DFT results

[DFT-HSE06] triclinic thallium antimony disulfide: cell length a = 6.306 angstrom, unit-cell parameter b = 6.633 angstrom, length of lattice vector c = 11.869 angstrom, lattice angle α = 101.42 degrees, unit cell parameter beta = 97.24 degrees, interaxial angle gamma = 105.17 degrees; vs expt.: a = 6.123, b = 6.293, c = 11.838 Å (on the paper's own axes)
[r2SCAN0] SmAlO3 (samarium monoaluminate) (Pnma, #62) (remark: 4f levels left out): computed bandgap energy = 7.3 eV
[an optimally tuned hybrid with spin-orbit coupling] Rh2O3 (dirhodium trioxide) (R-3c, #167), on the r2SCAN structure: computed minimum vertical gap between the valence and conduction bands = 1.72 eV; vs expt.: Rh2O3 (III, Pbca): band gap = 1.2 eV
[vdW-DF2] CsYCdSe3 (Cmcm, #63): volume per atom = 34 Å³ per atom; vs expt.: volume = 30.91 Å³/atom (153 K, diffraction)
[G₀W₀@HSE06] InPS4 (I-4), on the r2SCAN structure: computed minimum vertical gap between the valence and conduction bands = 4.40 eV; vs expt.: band gap = 3.44 eV
[DFT-PBE] CoNb2O6 (cobalt(II) niobate) (Pbcn, #60): cell length a = 14.206 angstrom, unit-cell parameter b = 5.777 angstrom, length of lattice vector c = 5.058 angstrom; vs expt.: a = 14.148, b = 5.712, c = 5.045 Å (diffraction, on the paper's own axes)
[rVV10] monoclinic potassium ytterbium double tungstate: volume per atom = 13 Å³ per atom
[r2SCANh] In2BP3O12 (P63/m), on the r2SCAN structure: computed minimum vertical gap between the valence and conduction bands = 5.81 eV